First-principles data

With r²SCAN, we obtain for Nb4Ga3 in I4/mmm a formation energy of -0.20 eV per atom.
Experimentally, AgAlTe2 (I-42d) has a band gap of 2.27 eV (300 K, room-temperature measurement quoted from Tell et al.). Calculations on AgAlTe₂ in Pna2₁, #33 with r²SCAN yield a computed smallest direct gap of 1.806 eV.
With SevenNet-0 (machine-learned potential), we obtain for Cu₂HgPbSeTe₃ in Cm, #8 (remark: without LO-TO splitting) a highest zone-center phonon frequency of 191 cm⁻¹.
With MACE-MPA-0 (machine-learned potential), we obtain for Fe₂Ni₃Pd₃ in Pmmm, #47 (-2% equibiaxial strain in (001)) an energy relative to the unstrained cell of 7.890 meV/atom and a mean in-plane stress, positive in tension of -5.112 GPa.
Calculations on BaHSb in P1, #1 (-1.5% equibiaxial strain in (010)) with GGA-PBEsol (remark: doubtful: the gap is so narrow that the bands may be inverted) yield a mean electron effective mass of 0.17 electron masses.
With optPBE-vdW, we obtain for GeNi₂Si₃V₂ in P4mm, #99 a formation energy of -0.12 eV per atom.
With GGA-PBEsol, we obtain for PdPt3Se8 in R-3 (+2.4% biaxial strain in the (0001) plane) a density of states within about 0.4 eV of the Fermi level of 0.608 states/eV per atom, an energy relative to the unstrained cell of 9.869 meV/atom and a mean in-plane stress, positive in tension of 3.273 GPa.
Calculations on Ca₃F₁₈GeSn₂ in R32, #155 (fixed Sr₃Sn₂GeF₁₈ cell) with GGA-PBEsol yield a median energy of the optical transitions of 12.32 eV.